double perovskite tricalcium tungstate
functional: HSE06, corrected for spin-orbit coupling
calculated band-gap energy: 4.7 eV
observed: band gap 3.6 eV (powder, diffuse reflectance)

marcasite-type osmium diantimonide
functional: DFT-HSE06
calculated band-gap energy: 0.8 eV
observed: band gap 0.2 eV

bismuth copper oxyselenide (BiCuOSe) in P4/nmm
functional: DFT-r2SCAN
calculated band-gap energy: 0.6 eV
observed: band gap 0.8 eV (ZrSiCuAs type, indirect)

cadmoselite (cadmium selenide), on the r2SCAN+rVV10 structure
functional: r2SCAN+rVV10's gap plus its shift to 300 K, by r2SCAN's harmonic phonons, and in part a learned potential's expansion of a structure that it relaxed and DFT didn't
calculated band-gap energy: 0.9 eV
observed: band gap 1.7 eV (hexagonal)

A-type Pr2O3 in P-3m1
functional: DFT-HSE06
remark: 4f levels left out
calculated band-gap energy: 5.2 eV
observed: band gap 3.8 eV (hexagonal)

Na3Li(SO4)2·6H2O in R3c
functional: vdW-DF3-opt2
calculated band-gap energy: 5.2 eV

cobalt diphosphide (CoP2) in P2_1/c
functional: HSE06+D3
calculated band-gap energy: 0.5 eV
observed: band gap 0.34 eV (powder, temperature dependence of resistivity)

monoclinic neodymium phosphate
functional: B3LYP
remark: 4f levels left out
calculated band-gap energy: 7.7 eV

Pb2VO2(SeO3)2Cl in P2_1, on the r2SCAN structure
functional: DD-r2SCANH with spin-orbit coupling
calculated band-gap energy: 3.1 eV
observed: Pb2VO2(SeO3)2Cl (monoclinic): band gap 2.41 eV

thallium tantalum sulfide Tl3TaS4 in I-43m, on the r2SCAN+rVV10 structure
functional: an optimally tuned hybrid with spin-orbit coupling
calculated band-gap energy: 2.9 eV
observed: band gap 2.7 eV (optical absorption edge)

rocksalt calcium selenide, on the r2SCAN+rVV10 structure
functional: CAM-B3LYP
calculated band-gap energy: 5.8 eV
observed: band gap 3.85 eV (NaCl structure, 2 K, indirect, X-Gamma)

CdI2-type titanium dichloride
functional: optB88-vdW
calculated band-gap energy: 0.0 eV

tetragonal CsAuI3 perovskite in I4/mmm
functional: HSE06, corrected for spin-orbit coupling
calculated band-gap energy: 1.3 eV
observed: optical gap 1.31 eV (distorted perovskite, optical reflectivity)

matlockite-type bismuth oxychloride, on the r2SCAN+rVV10 structure
functional: HISS
calculated band-gap energy: 4.1 eV
observed: band gap 3.19 eV

red bronze KMo3O9 in C2/m, on the r2SCAN+U structure
functional: r2SCAN0
calculated band-gap energy: 1.8 eV

red lead (Pb3O4) in P4_2/mbc
functional: r2SCANh
calculated band-gap energy: 2.2 eV
observed: band gap 2.1 eV (n-type)

potassium silver vanadium sulfide K2AgVS4 in Fddd
functional: r2SCAN+rVV10
calculated band-gap energy: 1.5 eV

pyrochlore yttrium dititanate
functional: DFT-HSE06
calculated band-gap energy: 4.5 eV

manganese phosphorus trisulfide (MnPS3) in C2/m, on the r2SCAN+rVV10 structure
functional: PBEsol+DMFT at 600 K, paramagnetic
calculated band-gap energy: 2.5 eV
observed: band gap 3.0 eV

thallium tin sulfide Tl2SnS3 in C2/m, on the r2SCAN+rVV10 structure
functional: LC-ωPBE
calculated band-gap energy: 5.5 eV
observed: band gap 1.44 eV (monoclinic)

Rb3Nb2AsSe11 in Cc, on the r2SCAN+rVV10 structure
functional: DFT-HSE06
calculated band-gap energy: 1.9 eV

zincblende indium antimonide in F-43m, on the r2SCAN+rVV10 structure
functional: HLE17
calculated band-gap energy: 0.0 eV
observed: band gap 0.16 eV

KH3Se2O6 in Pbcn
functional: DFT-HSE06
calculated band-gap energy: 6.5 eV
observed: optical gap 4.88 eV (single crystal, 293 K, optical absorption edge)

Hg7InS6Cl5 in P-1, on the r2SCAN+rVV10 structure
functional: HISS
calculated band-gap energy: 3.0 eV
observed: Hg7InS6Cl5 (triclinic): band gap 2.54 eV

cubic strontium germanate
functional: revPBE
calculated band-gap energy: 0.0 eV
observed: band gap 2.8 eV (cubic perovskite)

Rb4Ge(P2S6)2 in C2/c, on the r2SCAN+rVV10 structure
functional: HSE06 with spin-orbit coupling
calculated band-gap energy: 3.2 eV
observed: Rb4Ge(P2S6)2 (monoclinic): band gap 3.0 eV

La-Pd-Bi compound LaPdBi in F-43m
functional: DFT-HSE06
calculated band-gap energy: 0.5 eV
observed: band gap 0.05 eV (polycrystal, Arrhenius slope of high-temperature resistivity)

Tl3AsS4 in Pnma, on the r2SCAN+rVV10 structure
functional: G₀W₀@PBE
calculated band-gap energy: 2.4 eV
observed: band gap 1.8 eV

inverse spinel nickel ferrite in Imma, on the r2SCAN+U structure
functional: LAK
calculated band-gap energy: 1.1 eV

barium nickel tantalate (Ba3NiTa2O9) in P-3m1
functional: HSE06, corrected for spin-orbit coupling
calculated band-gap energy: 5.0 eV

barium zinc pyrophosphate (BaZnP2O7) in P-1
functional: B3LYP
calculated band-gap energy: 6.6 eV

zincblende boron arsenide
functional: rVV10
calculated band-gap energy: 1.3 eV
observed: band gap 1.82 eV (cubic (zinc blende), single crystal, 300 K, UV-visible absorption)